DFT results

Q: What does HSE06 give for La6MoO12 (space group R-3)?
A: The calculated direct band gap is 3.75 eV.

Task: estimate the r²SCANh result for α-SrAl2O4.
Answer: calculated direct band gap 5.88 eV, bandgap calculated with spin–orbit coupling (SOC) 5.79 eV, ρ 3.58 g/cm3 and energy above the lowest-energy combination of other phases -7 meV/atom
Experimentally, it has a band gap of 6.5 eV and an optical gap of 6.5 eV (onset of fundamental absorption in VUV spectra).

Q: What does r²SCAN+rVV10 give for Cs2Ce2Se5 (space group Cmce)?
A: The bulk modulus is 38 GPa.

Task: estimate the r²SCAN+D4 result for GeSb4S4 (space group P-3m1).
Answer: formation energy -0.15 eV atom⁻¹

Task: estimate the r²SCAN+rVV10 result for Cd2Sn2Sb3P (space group C2) (remark: without scattering by electrons).
Answer: r2SCAN-BTE κl ∥ a at room temperature 4.36 W m-1 K-1, κ_lat,b (300 K, BTE, r2SCAN) 4.49 W m-1 K-1, κph ∥ c (300 K, BTE, r2SCAN) 4.34 W m-1 K-1, κL (avg., isotopically pure, 300 K, r2SCAN-BTE) 4.43 W m-1 K-1 and highest principal lattice thermal conductivity (LTC) at room temperature from an r2SCAN phonon BTE calculation 4.49 W m-1 K-1

Task: estimate the r2SCAN result for W2AlB2 (space group P4/mbm).
Answer: ω_max(Γ) without LO-TO splitting 705 1/cm, min. optical phonon freq. 158 1/cm and root-mean-square vibrational frequency 406 1/cm

Task: estimate the r2SCAN result for Nb4Ru(01-12) surface (space group R-3m).
Answer: specific surface energy 2.62 J m-2

Task: estimate the vdW-DF-cx result for BiInS3 (space group P21/m).
Answer: ρ 5.66 g/cm3

Q: What does HSE06 give for CaCd7O8 (space group P-6m2) (temperature: 300)?
A: The c-axis κl at room temperature obtained by solving the BTE at the HSE06 level is 16.94 W m-1 K-1.

Task: estimate the r2SCAN result for CuAl2-type Zr2Ni(100) surface (non-spin-polarized).
Answer: work function Φ 3.74 eV

Task: estimate the r2SCAN result for MgSc2O4 (space group Fd-3m).
Answer: ion-clamped dielectric constant 3.71, wavenumber of the lowest optical phonon at the Γ point 132 1/cm, maximum zone-center phonon frequency with LO-TO splitting 700 1/cm and average frequency of the IR-active modes 342 1/cm

Task: estimate the r2SCAN result for Zr2SiSb3 (space group P-4m2).
Answer: Ep,mid/Ep,max of the three principal plasma energies 1, solar absorptivity of a planar surface 48 %, T_vis (daylight, 10 nm thick film) 14 %, Q_LSP (−ε′/ε″) at 633 nm 0.00, R at 633 nm 53 % and reflectance contrast between polarisations at 633 nm 3 points

Task: estimate the r²SCAN+rVV10 result for Sr2Sb (space group I4/mmm).
Answer: formation energy -1.06 eV atom⁻¹

Task: estimate the HSE06, with r²SCAN's spin-orbit correction result for BaCuScS3 (space group Cmcm).
Answer: calculated band gap energy Eg of the photodiode material 1.80 eV

Task: estimate the r2SCAN result for RaSc(BO3)F2(0001) surface (space group P-62c).
Answer: ionization energy 4.94 eV

Task: estimate the r²SCAN's bands fitted to HSE06's (with spin-orbit coupling) result for Bi3Mo2SbO12 (space group P1).
Answer: HSE06 band gap of the underlying bands, including spin–orbit coupling 2.81 eV

Q: What does Boltzmann equation in r²SCAN give for olivine-type Mg2SnSe4?
A: The wave-like tunneling fraction of the lattice thermal conductivity at room temperature from the Boltzmann transport equation with r2SCAN is 11.73 %, the max-to-min anisotropy ratio of the phonon thermal conductivity at room temperature from r²SCAN BTE calculations is 1.96, the lowest directional κL at room temperature (r2SCAN, phonon BTE) is 1.22 W m-1 K-1, the average phonon linewidth-to-frequency ratio at room temperature from the Boltzmann transport equation with r2SCAN is 3.30 % and the average κL (r2SCAN, 300 K) is 1.83 W m-1 K-1.

Task: estimate the r²SCAN+U result for MgV4O10 (space group Amm2) (temperature: 300) (remark: without scattering by spins).
Answer: r2SCAN+U Boltzmann-transport lattice thermal conductivity κl along the highest-κ direction at room temperature 4.52 W m-1 K-1 and lattice thermal conductivity along the b axis at room temperature (BTE, r2SCAN+U) 4.52 W m-1 K-1

Q: What does Boltzmann equation in PET-OMat, on a structure that the potential relaxed and DFT didn't give for ZnNiGeO4 (space group P4122) (temperature: 300) (remark: without scattering by spins)?
A: The isotropic average of the lattice thermal conductivity κl at room temperature from MLP-based BTE calculations is 16.48 W m-1 K-1, the lattice thermal conductivity along the most conductive direction at room temperature from the Boltzmann transport equation with a machine-learned potential is 17.57 W m-1 K-1, the smallest eigenvalue of κ_lat (ML potential, phonon BTE, T = 300 K) is 15.93 W m-1 K-1, the lattice thermal conductivity anisotropy ratio κ_max/κ_min at room temperature (BTE, machine-learned potential) is 1.10, the isotopically pure mean κL at room temperature (MLIP, BTE) is 16.88 W m-1 K-1 and the κL along a at room temperature (MLIP, BTE) is 15.93 W m-1 K-1.

Task: estimate the r²SCAN+rVV10 result for Sc4Rh (space group I4/m).
Answer: atomic volume 21.4 Å³/atom

Task: estimate the HSE06 result for tungstenite (WS2) (space group P63/mmc).
Answer: HSE06 Fermi surface complexity factor for electrons 5.9, me* (HSE06, lightest direction) 0.54 m_e, HSE06 conduction-band effective mass in the heavy-mass direction 0.58 m_e, HSE06 minimum direct CB1–CB2 splitting near the CBM 0.00 eV, assured Fermi surface complexity factor for electrons from HSE06 5.7 and assured conduction-band density of states effective mass at the HSE06 level 1.78 m_e

Task: estimate the r2SCAN result for Mg2IrIn (space group F-43m).
Answer: ρ 8.48 g/cm3, cohesive energy Ec 3.52 eV atom⁻¹ and DOS at the Fermi level 0.379 per eV per atom

Task: estimate the r²SCAN+rVV10 result for Zn2Sn2As3P(101) surface (space group C2).
Answer: specific surface energy 0.87 J m-2

Task: estimate the r2SCAN result for LaMnSi2(150) surface (space group Cmcm).
Answer: specific surface energy 1.01 J m-2